Simulation summary

Compound  Symmetry  Case  measured  Functional  Remark  Result
Tm₂PdPtBi₂  P-4m2  -  -  DFT (PBEsol)  -  density 11.93 g/cm^3; average nearest-neighbor distance 2.868 angstrom; lattice constant a 4.703 angstrom; lattice constant c 6.657 angstrom; average distance from the Bi site to its 4 nearest neighbors 2.881 angstrom
LiO2I  Cmcm  -  -  rev-vdW-DF2  without LO-TO splitting  top zone-centre optical mode 634 cm⁻¹
Ta₄MoRuC₂N₄  Cm  biaxial ε∥ = +1%, (001) plane  -  DFT (PBEsol)  -  average volume per atom 11.4 A^3/atom
HfZrV6Ge4  Amm2  -2.4% biaxial strain in the (001) plane  -  MACE-MPA-0 (machine-learned potential)  -  strain energy per atom 15.18 meV atom⁻¹; direction-averaged in-plane stress σip (positive for tension) -7.011 GPa
YInS₂  R-3m  -  -  HSE06 hybrid DFT  -  calculated direct band gap 2.771 eV
Ni₃InSnS₂  R-3m  biaxial ε∥ = -0.75%, (0001) plane  -  HSE06 hybrid DFT  -  average volume per atom 15.9 A^3/atom
TiCoFe₄  F-43m  -  -  r2SCAN meta-GGA  doubtful  density 7.277 g/cm^3; average nearest-neighbor distance 2.501 angstrom; lattice constant a 6.705 angstrom; average distance from the Co site to its 16 nearest neighbors 2.810 angstrom
Ga₆AsP₅  R3  -  -  PET-OMAD-S (machine-learned potential)  -  GH 43.26 GPa; VRH Young's modulus 109.1 GPa; c11 138.8 GPa; c12 52.73 GPa; c13 34.94 GPa; c33 163.7 GPa
Bi₂Sb₂Se₃Te₃  P2/m  -  -  optB88-vdW  -  calculated E_gap 0.00 eV
V₅P₆  Cmmm  -  -  PET-OMat-S (machine-learned potential)  -  E_f -0.29 eV/atom
CaAt₂  P-3m1  biaxial ε∥ = +1%, (0001) plane  -  CAM-B3LYP  -  calculated E_gap 6.48 eV
YSc3Sb3Te  Imma  -  -  DFT (PBEsol)  -  average volume per atom 25.6 A^3/atom
NaLiZnS2  P3m1  +1.5% biaxial strain in the (0001) plane  -  PET-OMat-S (machine-learned potential)  -  average volume per atom 19.2 A^3/atom
GeH₄  P2₁2₁2₁  -  a = 7.356, b = 8.159, c = 4.539 Å (5 K, time-of-flight neutron powder diffraction, on the paper's own axes)  r2SCAN+rVV10  doubtful: two programs disagree under rev-vdW-DF2  lattice constant a 4.446 angstrom; cell parameter along the b axis 7.065 angstrom; lattice constant c 7.884 angstrom
KSiO₂H  Cmcm  cell parameters taken from KCO₂H  -  TASK  -  calculated direct band gap 3.075 eV
NdAuIn3  I4mm  -  -  DFT (PBEsol)  -  density 9.242 g/cm^3; average nearest-neighbor distance 2.841 angstrom; lattice constant a 4.468 angstrom; lattice constant c 12.34 angstrom; average distance from the Au site to its 5 nearest neighbors 2.747 angstrom